According to hybrid DFT (HSE06), Zn3V2O8 (space group C2/m) has a computed E_gap of 4.38 eV. As measured, Zn3V2O8 (Cmce) has a band gap of 2.96 eV (powder, UV-vis absorption edge with integrating sphere).
According to DFT-PBEsol, CoNi4Ag3 (space group Cmm2) (on the lattice of CoNi4Cu3) has an average nearest-neighbor distance of 2.345 angstrom and a ⟨d_NN⟩ (Ag site, 12-fold coordination) of 2.498 angstrom.
According to DFT-PBEsol, Sc2N3 (space group P-3m1, No. 164) (keeping the U2N3 lattice) has an average nearest-neighbor distance of 2.244 angstrom and a ⟨d_NN⟩ (Sc site, 7-fold coordination) of 2.354 angstrom.
At the PBEsol+SOC level, NpS (neptunium monosulfide) (space group Pm-3m, No. 221) shows a DOS near E_F (about ±0.2 eV) of 2.195 states/eV per atom, a maximum atom-resolved spin moment of 3.810 μ_B and a max. abs. orbital moment on a single atom of 2.647 μ_B. Measurements on NpS (NaCl type, Fm-3m) find an ordered moment of 0.9 μB (for Np).
At the r²SCAN+D4 level, MgTe (magnesium telluride) (space group R3m, No. 160) shows a computed smallest direct gap of 3.198 eV. When MgTe (F-43m) is measured, the band gap is 3.6 eV.
At the r²SCAN+D4 level, C30H36Br2N2O4 (space group P-1) (at 1 GPa) (remark: doubtful: the cell isn't fully relaxed) shows a directionally averaged hole effective mass (harmonic mean) of 2.143 m_e.
At the DFT-PBEsol level, AgIn2LaBi2 (space group P-3m1, No. 164) shows a DOS near E_F (about ±0.2 eV) of 0.581 states/eV per atom.
According to LAK, TiPd7 (space group Fm-3m) (at 3 GPa) has an average volume per atom of 15.8 Å3/atom.
According to DFT (r2SCAN), orthorhombic barium metasilicate (+1.2% equibiaxial strain in (001)) has a unit cell dimension a of 4.642 angstrom, a lattice parameter b of 5.685 angstrom, a c of 12.35 angstrom, a density ρ of 4.350 g/cc, an average nearest-neighbor distance of 1.819 angstrom and a min. Ba–1NN distance of 2.615 angstrom. In experiments on BaSiO3 (P212121), a = 4.58, b = 5.611, c = 12.431 Å (XRD, on the paper's own axes). In experiments on unstrained BaSiO3 (orthorhombic, P212121), the density is 4.399 g/cm³ (298 K).
At the r²SCAN+D3(BJ) level, TaVS4 (space group C2/m) shows a formation energy from the elements of -1.21 eV atom⁻¹.
At the CHGNet 0.3.0 (machine-learned potential) level, Fe14AlSn (space group Cmmm, No. 65) (-1% equibiaxial strain in (010)) shows an average volume per atom of 12.0 Å3/atom.
According to DFT-PBEsol, Sc4TiCd5 (space group P4/mmm) has an elastic stiffness c13 of 72.15 GPa, an elastic stiffness c33 of 98.41 GPa, an elastic stiffness c44 of 67.28 GPa, a maximum atom-resolved spin moment of 0.395 μ_B and a Voigt-Reuss-Hill Poisson ratio ν_VRH of 0.309.
According to DFT (LDA), MgO10 (space group P4/mmm, No. 123) has a formation energy from the elements of -0.43 eV atom⁻¹.
According to hybrid DFT (HSE06), spinel cadmium aluminum oxide (at 4 GPa) has an average volume per atom of 10.3 Å3/atom.
At the DFT (LDA) level, CrMn2Co (space group Fm-3m, No. 225) (+2.4% biaxial (110) strain at constant perpendicular cell length) (remark: doubtful) shows a magnetic moment of 1.19 Bohr magnetons per atom.
At the hybrid DFT (HSE06) level, PtRh3Al4 (space group Im-3m) shows a DOS near E_F (about ±0.2 eV) of 0.381 states/eV per atom.
According to HSE12s, Pd2CoNi4 (space group Imm2) (on the lattice of Fe2CoNi4) has a magnetic moment of 0.90 Bohr magnetons per atom.
According to DFT-PBEsol, RuFeP4 (space group P2/m, No. 10) (+2% equibiaxial strain in (001)) has an average volume per atom of 13.8 Å3/atom.
According to DFT (r2SCAN), half-Heusler MgCuSb (space group F-43m, No. 216) (+1.5% equibiaxial strain in (001)) has a density ρ of 5.784 g/cc, an average nearest-neighbor distance of 2.694 angstrom, a min. Sb–1NN distance of 2.694 angstrom, a longest Sb bond length in the first coordination shell of 2.694 angstrom and a lattice strain perpendicular to the (001) planes of -1.320 %.
At the SevenNet-l3i5 (machine-learned potential) level, CrRuP (space group Pnma) shows a VRH shear modulus G of 48.62 GPa, a Hill-averaged Young's modulus of 132.3 GPa, a Voigt-Reuss-Hill Poisson ratio ν_VRH of 0.360, a longitudinal sound velocity v_l (polycrystalline) of 5.357 km s⁻¹, a shear sound speed (polycrystalline) of 2.502 km s⁻¹ and a Θ_D (elastic) of 355.6 K.
According to r²SCAN+D3(BJ), Bi2Te3 (bismuth(III) telluride) (space group P-3m1, No. 164) has a CBM effective mass of 0.14 m_e. In experiments on Bi2Te3 (tetradymite, R-3m), the electron mass is 0.58 m_e (density-of-states).
At the DFT (r2SCAN) level, InGa3BAs5 (space group R3m, No. 160) (at 4 GPa) shows a volume strain ε_V of -4.755 %.
At the DFT-PBEsol level, NaLi2Rh3S6 (space group R-3, No. 148) (uniaxial [0001] strain of -0.8%) shows a CBM effective mass of 0.38 m_e.
According to revM11, BTe (space group P-3m1, No. 164) has a strong-absorption onset (α = 10 μm⁻¹) of 7.688 eV, a reflectivity R(λ = 589 nm) of 15.70 %, a n at 589 nm of 2.312, an extinction coefficient at 589 nm of 0.000, a n at 193 nm of 2.892 and an extinction coefficient at 193 nm of 0.000.